Calculated properties

MoAu5 in Cmmm; PBEsol (remark: not the ground state); longitudinal sound speed in the polycrystalline material 3.524 km s⁻¹; vt (polycrystal) 1.386 km s⁻¹; ΘD (elastic) 182.4 K
Cu7Cd in Fm-3m; SevenNet-0 (machine-learned potential); longitudinal sound speed in the polycrystalline material 4.122 km s⁻¹; vt (polycrystal) 1.784 km s⁻¹; ΘD (elastic) 255.5 K
TiPt4Cu in F-43m; EAM (force field); longitudinal sound speed in the polycrystalline material 3.528 km s⁻¹; vt (polycrystal) 1.395 km s⁻¹; ΘD (elastic) 188.7 K
Ba4AsS3 in Pm-3m; PET-MAD-S 1.6 (machine-learned potential); longitudinal sound speed in the polycrystalline material 4.081 km s⁻¹; vt (polycrystal) 2.377 km s⁻¹; ΘD (elastic) 242.1 K
Tl6AlGaPtO8 in F-43m; MACE-MPA-0 (machine-learned potential); longitudinal sound speed in the polycrystalline material 3.333 km s⁻¹; vt (polycrystal) 1.516 km s⁻¹; ΘD (elastic) 197.9 K
face-centered cubic ruthenium; EAM (force field); longitudinal sound speed in the polycrystalline material 7.181 km s⁻¹; vt (polycrystal) 4.221 km s⁻¹; ΘD (elastic) 573.6 K; vs expt.: Ru (P63/mmc): longitudinal speed of sound = 6.78 km/s (single crystal, 295 K); Ru (hcp, P63/mmc): transverse speed of sound = 3740 m/s; Ru (hexagonal, P63/mmc): Debye temperature = 600 K (approximate)
Hf2ZrVN4 in Pmmm; HSE06; longitudinal sound speed in the polycrystalline material 6.934 km s⁻¹; vt (polycrystal) 4.113 km s⁻¹; ΘD (elastic) 605.4 K
barium hexaboride in Pm-3m; optB88-vdW; longitudinal sound speed in the polycrystalline material 8.622 km s⁻¹; vt (polycrystal) 5.518 km s⁻¹; ΘD (elastic) 806.5 K; vs expt.: Debye temperature = 824 K
Ba2PtCu in Amm2; r²SCAN; longitudinal sound speed in the polycrystalline material 2.621 km s⁻¹; vt (polycrystal) 1.424 km s⁻¹; ΘD (elastic) 151.0 K
LiAg3 in Pm-3m; MACE-MPA-0 (machine-learned potential); longitudinal sound speed in the polycrystalline material 3.437 km s⁻¹; vt (polycrystal) 1.719 km s⁻¹; ΘD (elastic) 222.0 K
Li2PdAl in F-43m; PBEsol; longitudinal sound speed in the polycrystalline material 5.188 km s⁻¹; vt (polycrystal) 2.751 km s⁻¹; ΘD (elastic) 382.1 K
MnIn in P4/mmm; r²SCAN; longitudinal sound speed in the polycrystalline material 3.635 km s⁻¹; vt (polycrystal) 2.151 km s⁻¹; ΘD (elastic) 268.4 K
Sr2CrO3H in Immm; r²SCAN (remark: not the ground state); longitudinal sound speed in the polycrystalline material 6.561 km s⁻¹; vt (polycrystal) 3.850 km s⁻¹; ΘD (elastic) 543.6 K
TiFeCo4 in F-43m; MACE-MPA-0 (machine-learned potential); longitudinal sound speed in the polycrystalline material 6.313 km s⁻¹; vt (polycrystal) 3.087 km s⁻¹; ΘD (elastic) 448.3 K
TiGa7 in Fm-3m; SevenNet-l3i5 (machine-learned potential); longitudinal sound speed in the polycrystalline material 3.571 km s⁻¹; vt (polycrystal) 0.993 km s⁻¹; ΘD (elastic) 130.6 K
Cr5Co3 in Cmmm; PBEsol; longitudinal sound speed in the polycrystalline material 7.038 km s⁻¹; vt (polycrystal) 3.701 km s⁻¹; ΘD (elastic) 558.3 K
NaAu3GeTe4 in P-43m; SevenNet-0 (machine-learned potential); longitudinal sound speed in the polycrystalline material 2.232 km s⁻¹; vt (polycrystal) 0.721 km s⁻¹; ΘD (elastic) 75.59 K
Be3HgS4 in P-43m; SevenNet-0 (machine-learned potential); longitudinal sound speed in the polycrystalline material 5.080 km s⁻¹; vt (polycrystal) 2.554 km s⁻¹; ΘD (elastic) 328.9 K
HfCo3 in Pm-3m; SevenNet-l3i5 (machine-learned potential); longitudinal sound speed in the polycrystalline material 4.470 km s⁻¹; vt (polycrystal) 1.819 km s⁻¹; ΘD (elastic) 261.1 K
Ni5Cu7 in Cmmm; PBEsol; longitudinal sound speed in the polycrystalline material 5.606 km s⁻¹; vt (polycrystal) 2.841 km s⁻¹; ΘD (elastic) 428.2 K
NbRh4Al in F-43m, using the NbCo4Al cell parameters; PET-OMat-S (machine-learned potential); longitudinal sound speed in the polycrystalline material 8.408 km s⁻¹; vt (polycrystal) 3.908 km s⁻¹; ΘD (elastic) 569.5 K
Fe3Ni in P4/mmm; r²SCAN; longitudinal sound speed in the polycrystalline material 6.077 km s⁻¹; vt (polycrystal) 3.179 km s⁻¹; ΘD (elastic) 468.4 K
Li2CaGe in Fm-3m; r²SCAN; longitudinal sound speed in the polycrystalline material 5.269 km s⁻¹; vt (polycrystal) 3.212 km s⁻¹; ΘD (elastic) 404.0 K
MgZrCoIn in F-43m, using the MgZrIrIn cell parameters; r²SCAN; longitudinal sound speed in the polycrystalline material 2.816 km s⁻¹; vt (polycrystal) 2.435 km s⁻¹; ΘD (elastic) 288.8 K
Co3Ga in Cmcm; PBEsol; longitudinal sound speed in the polycrystalline material 5.760 km s⁻¹; vt (polycrystal) 2.817 km s⁻¹; ΘD (elastic) 424.1 K
Ba3GeO in Pm-3m, using the Ba3SnO cell parameters; MACE-MPA-0 (machine-learned potential); longitudinal sound speed in the polycrystalline material 3.254 km s⁻¹; vt (polycrystal) 1.893 km s⁻¹; ΘD (elastic) 194.6 K
K3TeF in Pm-3m; PET-OMat-S (machine-learned potential); longitudinal sound speed in the polycrystalline material 3.580 km s⁻¹; vt (polycrystal) 2.132 km s⁻¹; ΘD (elastic) 225.4 K
Hf4BO3 in Pm-3m, using the Hf4BN3 cell parameters; SevenNet-0 (machine-learned potential); longitudinal sound speed in the polycrystalline material 5.260 km s⁻¹; vt (polycrystal) 2.328 km s⁻¹; ΘD (elastic) 339.5 K
MnCoSi in I4mm, using the MnCoGe cell parameters; PBEsol; longitudinal sound speed in the polycrystalline material 5.630 km s⁻¹; vt (polycrystal) 3.126 km s⁻¹; ΘD (elastic) 457.8 K
Ta3Zn in Pm-3n; PET-MAD-S 1.6 (machine-learned potential); longitudinal sound speed in the polycrystalline material 3.997 km s⁻¹; vt (polycrystal) 1.998 km s⁻¹; ΘD (elastic) 259.9 K
YAgCuGa in F-43m; PET-OMat-S (machine-learned potential); longitudinal sound speed in the polycrystalline material 3.597 km s⁻¹; vt (polycrystal) 1.196 km s⁻¹; ΘD (elastic) 153.6 K
NbCo6Cu5 in Cmmm; r²SCAN (remark: doubtful: it relaxed to a cell whose proportions differ from the given one's by over 8%); longitudinal sound speed in the polycrystalline material 5.233 km s⁻¹; vt (polycrystal) 2.428 km s⁻¹; ΘD (elastic) 357.5 K